Calculated properties

Compound; Symmetry; System; Theory; Result; experiment
BaSrHf2O6 (barium strontium hafnium oxide); P4/mmm; ε_biax = -2% in the (001) plane; HSE06@PBE; theoretical band gap 5.34 eV; -
Cs-I; -; -2.4% [001] uniaxial strain; r²SCAN; "D_calc 1.798 g/cm3; mean nearest-neighbor separation 5.424 Å; distance from cesium to the closest atom in its first coordination shell 5.424 Å; distance from Cs to its farthest first-shell neighbor 5.424 Å"; unstrained Cs (bcc, Im-3m): density 1.91 g/cm³
Ba3ZrHf2O9 (barium zirconium hafnium oxide); P4/mmm; -; MACE-MPA-0 (machine-learned potential); B0 156 GPa; -
SnGeTe2; Cm; -; GGA-PBEsol; theoretical band gap 0.22 eV; -
MoS2; -; sheet; r²SCAN; E_f -0.98 eV per atom; -
Ga5AlN6; Cm; +3% biaxial strain in the (001) plane; PBE+D3(BJ); theoretical minimum direct band gap 1.594 eV; -
MnPd3 intermetallic; Pm-3m; -; r2SCAN+rVV10; volume per atom 14.7 Å3/atom; MnPd3 (I4/mmm): volume 14.83 Å³/atom (diffraction)
GeSiN2O; Cc; ε_biax = -3% in the (010) plane; GGA-PBEsol; volume per atom 12.3 Å3/atom; -